First-principles data

According to MACE-MPA-0 (machine-learned potential), TaNbP2 (space group Imm2) (+1% uniaxial strain along [100]) has an E_strain of 1.445 meV/atom and a uniaxial stress (+ tensile, − compressive) of 2.968 GPa.
At the GGA-PBEsol level, monoclinic LiBO2 (space group No. 14) shows a lattice parameter a of 5.847 Å, a lattice parameter b of 4.368 Å, a cell length c of 6.404 Å, a D_calc of 2.232 g/cm^3, an average nearest-neighbor distance ⟨d_NN⟩ of 1.499 Å and a β (conventional cell) of 115.2 degrees. Measurements on it find a = 5.853, b = 4.346 Å (monoclinic, infinite BO2 chains, single crystal, P2_1/c setting, single-crystal XRD, on the paper's own axes) and a density of 2.18 g/cm³.
At the r2SCAN+SOC level, tetragonal W3Si (space group No. 133) (remark: doubtful: it includes the strain energy of another functional's geometry) shows a ΔH_f of -0.03 eV per atom.
At the GGA-PBEsol level, rhombohedral CdMgS2 (space group No. 166) (+1.5% biaxial strain in the (0001) plane, other dimensions held) shows a m_h* (harmonic average over directions) of 0.689 mₑ.
At the rev-vdW-DF2 level, hexagonal CuCaP (space group No. 194) (remark: doubtful: the average over energy may be far from the value at the Fermi level itself, and can even change the other way) shows a density of electronic states g(E) within roughly 0.2 eV on either side of the Fermi level of 0.070 states/eV per atom.
At the RPBE+D3 level, hcp Mg (space group P63/mmc) (at 4 GPa) shows a density of electronic states g(E) within roughly 0.2 eV on either side of the Fermi level of 0.400 states/eV per atom.
At the GGA-PBEsol level, rhombohedral IrFe (space group No. 166) (+1.5% biaxial strain in the (0001) plane) (remark: doubtful: the average over energy may be far from the value at the Fermi level itself, and can even change the other way) shows a density of electronic states g(E) within roughly 0.4 eV on either side of the Fermi level of 0.934 states/eV per atom.
According to HSE, orthorhombic Ga2In2SeTe3 (space group No. 42) (-1.5% biaxial strain in the (100) plane) has a computed VBM–CBM gap of 0.53 eV.